According to LDA, a 2D slab of BiSbSeTe2 (R3m, no. 160) (1L) (remark: doubtful) has a conduction band minimum below the vacuum level of 4.64 eV.

According to HSE06@PBE, a (010) slab of zirconia (about 8 Å thick, with tin in place of the outermost zirconium) has an ionisation energy of 7.17 eV.

As measured, ScS (Fm-3m) has a volume of 17.23 Å³/atom (diffraction). According to MACE-MPA-0 (machine-learned potential), rock-salt scandium monosulfide has a volume per atom of 17.6 Å³ per atom.

At the PBE level, Ti_Hf in C11b Hf2Cu (substitution level 1/18) shows a substitution energy E_sub of 0.19 eV.

At the EAM (force field) level, the (001) surface of TiMo2 (Fmmm) (19.7 Å film) shows a surface energy γ of 2.29 J/m^2.

In experiments on bulk ZnSnP2 (chalcopyrite, I-42d), the band gap is 1.66 eV (at Γ). According to HSE06@PBE, the (1 1 0) surface plane of chalcopyrite zinc tin phosphide (I-42d, no. 122) (6.0 Å thick film) has a calculated energy band gap of 0.67 eV.

At the r2SCAN+rVV10 level, a 2D slab of VCrO2Cl2 shows an average in-plane Young's modulus of the sheet of 135.2 N/m and a largest on-site spin moment of 2.441 Bohr magnetons.

At the PBE level, MgZn3Sn2O8 (R-3m) shows a Debye temperature derived from elastic moduli of 434.8 K.

Experimentally, CaO (Fm-3m) has a mean surface energy of 1.31 J/m² (heat of solution). At the PBE level, the (0 0 1) surface plane of calcium oxide (4.8 Å thick film) shows a surface energy γ of 0.62 J/m^2.

At the LDA level, As_Se in a sheet of niobium diselenide (with 7.14% arsenic and -0.75% equibiaxial strain in the sheet plane) shows a vertical height h between the lowest and highest atoms of 3.473 Å, an average of the 3 shortest interatomic distances from the doping site of 2.570 Å and a per-atom area change ΔA/A0 of 0.000 %.

According to LDA, the (1 0 0) surface plane of HfWO4 (Pmn2_1, no. 31) (4.5 Å thick film) has a conduction band minimum below the vacuum level of 2.80 eV.

In the lab, Ag3O4 (P21/c) shows a = 3.579, b = 9.208, c = 5.677 Å (X-ray diffraction, on the paper's own axes). According to PBEsol, silver(II,III) oxide (P2_1/c, no. 14) has a unit-cell parameter a of 3.611 Å, a unit-cell parameter b of 9.169 Å, a c-axis length of 5.621 Å and an angle β between the conventional lattice vectors a and c of 104.6 deg.